Calculated properties

At the r2SCAN level, AuCs₃I₂ in P3̄m1, no. 164 shows a volume of 55.3 Å³ per atom. According to r2SCAN, 3C-GeC has a calculated band gap of 1.90 eV. At the a symmetry test for polarity (on r2SCAN+rVV10's structure) level, K₂OsO₆H₄ in I4/mmm, no. 139 shows an ideal switching field of 0.0 MV/cm. At the HSE06 level, RbBiO2 in C2/c shows a calculated least direct gap of 3.06 eV. At the r2SCAN+rVV10 level, BaPtP2 in Cmcm shows a density of 6.93 g/cm³, an energy above competing phases of 46 meV/atom, a cohesive energy of 4.90 eV/atom and a states at Fermi level of 0.11 per eV per atom. According to HSE06, MoLiN₂H in P3m1, no. 156 has a calculated least direct gap of 1.13 eV. At the PBEsol level, LuMg2Ni in Fm-3m shows a density of 6.37 g/cm³ and a states at Fermi level of 0.66 per eV per atom. At the r2SCAN level, RuH in Fm-3m shows a formation energy of 0.14 eV per atom. According to r2SCAN, PdSb in Pm-3m has a volume of 19.5 Å³ per atom. Experiment gives PdSb (P63/mmc) a volume of 20.10 Å³/atom (diffraction). At the r2SCAN+rVV10 level, CsIBr₂ in Cmcm, no. 63 shows a change of the mean refractive index with pressure of 58.50 10⁻³ per GPa and a largest Brillouin figure n⁷p²/ρv of 2544 10⁻⁹ m² s/kg. At the r2SCAN level, TaLaSiO₆ in P312, no. 149 (remark: without LO-TO splitting) shows a highest zone-center phonon frequency of 792 cm⁻¹. According to r2SCAN+rVV10, ScTa2C2N in P4/nmm has a formation energy of -1.23 eV per atom. According to r2SCAN, AlSrHO₂ in Pmma, no. 51 has a density of 4.54 g/cm³ and a cohesive energy of 5.18 eV/atom. At the HSE06 level, InBaLiAs₂ in Cccm, no. 66 shows a net magnetic moment of 0.00 μB per atom. According to PBEsol, SrRh2P2 in I4/mmm has a resistivity at 300 K of a square wire 8 nm wide of 46.3 μΩ cm. At the r2SCAN level, PtRhMgSc in P4₂/mmc, no. 131 shows a plasma energy in r2SCAN of 4.68 eV, a resistivity at 300 K of a square wire 8 nm wide in r2SCAN of 8.2 μΩ cm, a phonon-limited resistivity at 77 K by Ziman's formula in r2SCAN of 1.26 μΩ cm, a rise of the phonon-limited resistivity with temperature at 300 K in r2SCAN of 0.36 % per K, a Drude lifetime of the electrons at 300 K of 29.0 fs and a ratio of the highest to the lowest resistivity by direction in r2SCAN of 1.77.